According to MACE-MPA-0 (machine-learned potential), Au2InSb (Pm, no. 6) (+0.75% uniaxial strain along [010]) (remark: without LO-TO splitting) has a highest-frequency Γ mode without LO–TO splitting of 125 cm^-1. At the DFT-LDA level, strontium hexafluorozirconate (Fm-3m, no. 225) (remark: without LO-TO splitting) shows a highest-frequency Γ mode without LO–TO splitting of 639 cm^-1. At the PET-MAD-S 1.6+D3(BJ) (machine-learned potential) level, Ag2RbFrTe2 (P-3m1, no. 164) (at 4.5 GPa) (remark: without LO-TO splitting) shows a highest-frequency Γ mode without LO–TO splitting of 161 cm^-1. At the SevenNet-0 (machine-learned potential) level, trigonal barium disilicide (remark: doubtful: it relaxed to a cell whose proportions differ from the given one's by over 8%; without LO-TO splitting) shows a highest-frequency Γ mode without LO–TO splitting of 256 cm^-1. When BaSi2 (orthorhombic, Pnma) is measured, the highest zone-centre phonon is 486 cm⁻¹ (film, Raman microscopy). At the GGA-PBEsol level, Al2In2PAsSb2 (Fmm2) (remark: without LO-TO splitting) shows a highest-frequency Γ mode without LO–TO splitting of 363 cm^-1. At the GGA-PBEsol level, AlIn2N3 (P-3m1, no. 164) (remark: without LO-TO splitting) shows a highest-frequency Γ mode without LO–TO splitting of 604 cm^-1. At the GGA-PBEsol level, Pb4Mg3S7 (R-3m, no. 166) (remark: without LO-TO splitting) shows a highest-frequency Γ mode without LO–TO splitting of 324 cm^-1. According to r²SCAN, NaFeO3 (R-3) (remark: without LO-TO splitting) has a highest-frequency Γ mode without LO–TO splitting of 673 cm^-1. At the SevenNet-l3i5 (machine-learned potential) level, Ni5Ir (Cmmm, no. 65) (-0.75% biaxial strain in the (010) plane) (remark: without LO-TO splitting) shows a highest-frequency Γ mode without LO–TO splitting of 279 cm^-1. At the GGA-PBEsol level, Ru2MoTi3 (Cmmm, no. 65) (remark: without LO-TO splitting) shows a highest-frequency Γ mode without LO–TO splitting of 287 cm^-1. According to WC, ordered Cs0.5Rb0.5NaS (P4mm, no. 99) (remark: without LO-TO splitting) has a highest-frequency Γ mode without LO–TO splitting of 217 cm^-1. At the MACE-MPA-0 (machine-learned potential) level, LaHg3Al (I4mm) (on the lattice of LaZn3Al) (remark: without LO-TO splitting) shows a highest-frequency Γ mode without LO–TO splitting of 424 cm^-1. At the GGA-PBEsol level, CsNaPdH2 (I4mm) (+1.5% biaxial strain in the (001) plane, other dimensions held) (remark: without LO-TO splitting) shows a highest-frequency Γ mode without LO–TO splitting of 1762 cm^-1. According to HISS, MnNb4 (I4/m, no. 87) (remark: without LO-TO splitting) has a highest-frequency Γ mode without LO–TO splitting of 264 cm^-1. At the PET-MAD-S 1.6 (machine-learned potential) level, ordered AlAs0.5Sb0.5 (I-42d, no. 122) (remark: without LO-TO splitting) shows a highest-frequency Γ mode without LO–TO splitting of 362 cm^-1. At the HSE level, ZnPd2V (P4/mmm, no. 123) (on the lattice of VNi2Zn) (remark: without LO-TO splitting) shows a highest-frequency Γ mode without LO–TO splitting of 367 cm^-1.